optB88-vdW run on ZnTe in F-43m finished: cell volume per atom = 30 Å3/atom [observed: volume 28.22 Å³/atom (diffraction)]
DFT (r2SCAN) run on barium aluminum tantalate (Ba2AlTaO6) in P4/mmm, -1% (001) biaxial strain (remark: doubtful) finished: hole effective mass (harmonic mean over directions) = 1.374 m_e
r2SCAN+D3(BJ) run on Ta2VMoS8 in Pmm2 finished: cell volume per atom = 19 Å3/atom
DFT-PBEsol run on La2MnCoSi2 in P-4m2, ε_[110] = +2.4%, uniaxial (remark: doubtful) finished: uniaxial stress σ (positive in tension) = 4.265 GPa
DFT (r2SCAN) run on Li3Fe3NiO8 in R-3m finished: net magnetization = 1.0 μB per atom
DFT (LDA) run on GaAlN2 in P3m1, P3m1 ordered phase, 50% dissimilar pairs (remark: doubtful: it includes the strain energy of another functional's geometry) finished: relative energy vs. the P3m1 ordering with 25% heteroatomic pairs = 1.040 meV atom⁻¹
DFT-PBEsol run on Y2ScAlO6 in P-6m2, 3 GPa finished: hole effective mass (harmonic mean over directions) = 1.381 m_e
PET-OMat-S (machine-learned potential) run on Na4Zn2CS2 in P4/mmm finished: lowest optical phonon frequency at Γ (imaginary shown as negative) = 50.26 1/cm
hybrid DFT (HSE06) run on calcium chloride (CaCl2) in Fm-3m finished: theoretical lowest direct bandgap = 6.285 eV [observed: CaCl2 (Pnnm): band gap 10.5 eV (single crystal, XPS and quantum yield)]
MACE-MPA-0+D3(BJ) (machine-learned potential) run on fluorite-type silica in Fm-3m finished: energy relative to the C2/c phase = 1041 meV atom⁻¹
PET-OMat-S (machine-learned potential) run on HfZrTi2Re8 in P3m1 finished: cell volume per atom = 17 Å3/atom
DFT-PBE run on Ti4Mo2CN in P-3m1 finished: cell volume per atom = 13 Å3/atom
DFT-PBE run on Sc2InGaO6 in R3, -0.75% biaxial strain in the (10-10) plane (remark: doubtful) finished: hole effective mass (harmonic mean over directions) = 2.122 m_e
DFT (LDA) run on SnSi3 in R3m finished: cell volume per atom = 23 Å3/atom
DFT-PBEsol run on Mo2Pt2Cu in I4mm finished: density of states N(E) averaged over approximately EF ± 0.2 eV = 0.594 states/eV per atom
DFT-PBE run on InBAs2 in P-4m2 finished: bulk elastic modulus = 74 GPa